Calculated properties

Al3CuMg3Si2 in No. 189 by rVV10 -> volume per atom 17 Å3/atom
ordered In0.25Ga0.5Al0.25Sb in No. 160 by DFT-LDA -> lowest Γ-point phonon frequency excluding acoustic modes (imaginary reported as negative) 32.09 1/cm
ordered MgS0.8Te0.2 in No. 119, -1% (001) biaxial strain by HISS -> calculated bandgap energy 2.8 eV
Cl2SSr2 in No. 164 by DFT-LDA -> orientationally averaged effective hole mass (harmonic average) 1.165 m0
ordered In2.5Al0.5N2As in No. 156 by DFT (PBEsol) -> lowest Γ-point phonon frequency excluding acoustic modes (imaginary reported as negative) 21.73 1/cm
Co4NiPt in No. 191, at p = 9 GPa by PET-OMat-S (machine-learned potential) -> lowest Γ-point phonon frequency excluding acoustic modes (imaginary reported as negative) 87.53 1/cm
CdHgTe6Zn4 in No. 156 by PET-OMat-S+D3(BJ) (machine-learned potential) -> elastic constant C44 14.16 GPa, Poisson's ratio from the Hill-averaged bulk and shear moduli 0.330, polycrystalline longitudinal elastic wave velocity vl 3.288 km/s, isotropic aggregate VS 1.657 km/s, θD from the mean sound velocity 177.3 K
Hf2O7Sc2 in No. 12 by hybrid DFT (HSE06) -> volume per atom 15 Å3/atom
CaGeO in No. 129 by DFT (PBEsol) -> volume per atom 16 Å3/atom
TaMoGe2Si2 in Amm2 by TM -> E_f -0.5 eV atom⁻¹
MnO in Cmc21, -3% biaxial strain in the (001) plane, other dimensions held by vdW-DF-cx -> largest local magnetic moment (spin contribution) 4.076 Bohr magnetons [experimental value: unstrained MnO (Fm-3m): ordered moment = 5 μB (for Mn, neutron diffraction)]
Ba2CuO3 in Immm by HSE03 (remark: without LO-TO splitting) -> top zone-centre optical mode 461 1/cm
Pt2SrZr in No. 123 by PET-OMat-S (machine-learned potential) -> E_f -0.9 eV atom⁻¹
AlBi2O6Sc in No. 146, -0.75% (0001) biaxial strain by DFT (r2SCAN) -> perpendicular strain ε⊥ along the (0001) normal 0.383 %
Ag2BaS4Sn in No. 23, [010] axis strained uniaxially by -3.6% by MACE-MPA-0 (machine-learned potential) -> volume per atom 26 Å3/atom [experimental value: unstrained Ag2BaS4Sn (I222): volume = 24.78 Å³/atom (diffraction)]
MgZrN2 in I41/amd by DFT (r2SCAN) -> a 4.458 Å, c 9.208 Å, ρ 5.211 g/cm³, average nearest-neighbor distance 2.217 Å